DFT results

## zircon-type lutetium phosphate
DFT-PBE results
mean atomic volume: 11.9 Å^3/atom
measured: volume 11.45 Å³/atom (diffraction)

## B1 titanium carbide, -1.5% uniaxial strain parallel to [111]
DFT-r2SCAN results
mean atomic volume: 10.0 Å^3/atom
measured: unstrained TiC (Fm-3m): volume 10.13 Å³/atom (diffraction)

## ordered ZnTe0.5S0.5 in P-4m2, #115
PET-MAD-S 1.6 (machine-learned potential) results
mean atomic volume: 23.8 Å^3/atom

## A15 Mo3Ga
DFT-PBE results
mean atomic volume: 15.3 Å^3/atom
measured: volume 15.05 Å³/atom (2 K, diffraction)

## half-Heusler niobium iron antimonide
DFT-PBEsol results
mean atomic volume: 17.0 Å^3/atom

## ThCr2Si2-type BaNi2As2
PET-OMat-S (machine-learned potential) results
mean atomic volume: 20.3 Å^3/atom

## rock-salt sodium fluoride in Fm-3m, #225, -1% uniaxial strain parallel to [110]
r2SCAN+D4 results
mean atomic volume: 11.8 Å^3/atom
measured: unstrained NaF (Fm-3m): volume 12.44 Å³/atom (303 K, diffraction)

## ordered Mg0.5Zn0.5O in P3m1, #156
DFT-PBEsol results
mean atomic volume: 11.8 Å^3/atom

## MgAgAs-type LuPtSb
DFT (LDA) results
mean atomic volume: 21.7 Å^3/atom

## CaMg2Sb2 in P-3m1, #164
PET-OMAD-S (machine-learned potential) results
mean atomic volume: 27.7 Å^3/atom
measured: volume 28.51 Å³/atom (diffraction)

## ordered Al0.5Ga0.5P in P-4m2, #115
PBE+D3(BJ) results
mean atomic volume: 20.5 Å^3/atom

## TaHfC2 in P-3m1, #164
DFT-PBE results
mean atomic volume: 12.4 Å^3/atom

## CdHgS2 in P3m1, at 2 GPa
DFT (LDA) results
mean atomic volume: 23.8 Å^3/atom

## scheelite-type potassium pertechnetate
DFT-r2SCAN results
mean atomic volume: 16.7 Å^3/atom
measured: volume 16.99 Å³/atom (diffraction)

## PdHg2 in P4/mmm
PET-OMAD-S (machine-learned potential) results
mean atomic volume: 21.6 Å^3/atom

## ordered LaSb0.5P0.5 in P4/mmm, #123
DFT-PBEsol results
mean atomic volume: 30.2 Å^3/atom

## ε-HfH2 in I4/mmm, -1.6% biaxial strain in the (001) plane
DFT-r2SCAN results
mean atomic volume: 8.5 Å^3/atom
measured: unstrained HfH2 (I4/mmm): volume 8.79 Å³/atom (diffraction)

## AgAl in I41/amd, #141
MACE-MPA-0 (machine-learned potential) results
mean atomic volume: 16.7 Å^3/atom
measured: AgAl (R-3m): volume 17.18 Å³/atom (diffraction)

## BInN2 in I-42d, #122
DFT-r2SCAN results
mean atomic volume: 9.6 Å^3/atom

## yttrium disilicide in I4/mmm, #139
SevenNet-0 (machine-learned potential) results
remark: doubtful: it relaxed to a cell whose proportions differ from the given one's by over 8%
mean atomic volume: 19.3 Å^3/atom
measured: YSi2 (P6/mmm): volume 17.71 Å³/atom (diffraction)

## Li8Te3O in Pm-3m, #221
DFT-r2SCAN results
mean atomic volume: 18.7 Å^3/atom

## titanium disilicide in Fm-3m, #225
PET-OMAD-S (machine-learned potential) results
mean atomic volume: 16.7 Å^3/atom
measured: TiSi2 (Fddd): volume 14.14 Å³/atom (diffraction)

## B3P2Sb in I-4m2, #119
DFT-PBE results
mean atomic volume: 14.0 Å^3/atom

## delta-titanium nitride, pressurized to 1.5 GPa
DFT-r2SCAN results
mean atomic volume: 9.4 Å^3/atom
measured: TiN (Fm-3m) at ambient pressure: volume 9.49 Å³/atom (diffraction)

## hexagonal lanthanum oxysulfide
DFT-PBEsol results
mean atomic volume: 19.2 Å^3/atom
measured: volume 19.70 Å³/atom (diffraction)

## cubic silicon diphosphide
DFT (LDA) results
mean atomic volume: 15.2 Å^3/atom
measured: volume 15.28 Å³/atom (diffraction)

## KLaO2 in R-3m, #166
DFT-PBEsol results
mean atomic volume: 18.2 Å^3/atom
measured: volume 18.49 Å³/atom (diffraction)

## TaWMoIr in F-43m, #216
DFT-PBEsol results
mean atomic volume: 15.6 Å^3/atom

## rutile SnO2 in P42/mnm, +1% uniaxial strain along [001]
PET-MAD-S 1.6 (machine-learned potential) results
mean atomic volume: 12.1 Å^3/atom
measured: unstrained SnO2 (P42/mnm): volume 11.91 Å³/atom (diffraction)

## ScAu2 in I4/mmm, #139
DFT-PBEsol results
mean atomic volume: 17.8 Å^3/atom

## cadmium metaarsenate in P-31m, #162
DFT-PBEsol results
mean atomic volume: 11.2 Å^3/atom
measured: volume 10.91 Å³/atom (293 K, diffraction)

## L12 ScIn3
PET-OMAD-S (machine-learned potential) results
mean atomic volume: 22.0 Å^3/atom
measured: volume 22.18 Å³/atom (diffraction)